Calculated properties

## O6Pb2SnZr in I4/m, no. 87, at 16 GPa
LDA results
mean atomic volume: 12.5 Å^3/atom

## MgO3Zn2 in P3m1, no. 156, -0.75% biaxial strain in the (0001) plane
rigid-ion Morse (force field) results
mean atomic volume: 11.7 Å^3/atom

## rock-salt SnTe in Fm-3m, +1.5% biaxial strain in the (001) plane
SevenNet-0 (machine-learned potential) results
mean atomic volume: 33.8 Å^3/atom
experimental value: unstrained SnTe (Fm-3m): volume = 31.11 Å³/atom (diffraction)

## ordered HgS0.5Te0.5 in P3m1, no. 156, -2% uniaxial strain along [0001]
PET-OMat-S (machine-learned potential) results
mean atomic volume: 31.7 Å^3/atom

## cubic perovskite rubidium lead bromide, at 4 GPa
GGA-PBE results
mean atomic volume: 36.9 Å^3/atom

## NbO6Zr2 in P-3m1, no. 164
rSCAN results
mean atomic volume: 10.7 Å^3/atom

## Ni3RuSi8 in Cmmm, no. 65
GGA-PBE results
mean atomic volume: 14.0 Å^3/atom

## P2S6Zr in Fdd2, no. 43, +2.4% biaxial strain in the (100) plane
GGA-PBEsol results
mean atomic volume: 28.1 Å^3/atom

## aluminum arsenate (AlAsO4) in I-4, no. 82, +1.6% biaxial strain in the (001) plane
GGA-PBEsol results
mean atomic volume: 16.9 Å^3/atom
experimental value: unstrained AlAsO4 (P3121): volume = 13.68 Å³/atom (diffraction)

## BaF4Pd in I4/mcm, no. 140, -1.5% biaxial strain in the (110) plane
GGA-PBE results
mean atomic volume: 17.8 Å^3/atom

## ordered Ge0.125Si0.875 in Amm2, no. 38, +0.5% biaxial strain in the (100) plane
LDA results
mean atomic volume: 20.0 Å^3/atom

## ordered SnS0.5Se0.5 in R-3m, no. 166
GGA-PBEsol results
mean atomic volume: 25.0 Å^3/atom